{"formula": "TiAl2", "sg": "Cmmm", "case": "-1.5% biaxial strain in the (001) plane", "xc": "LDA", "theoretical band gap [eV]": 0.00}
{"formula": "L12 LaPb3", "sg": "Pm-3m", "xc": "PBE+D3", "theoretical band gap [eV]": 0.00, "experiment": "band gap 0 eV (a metal, no gap)"}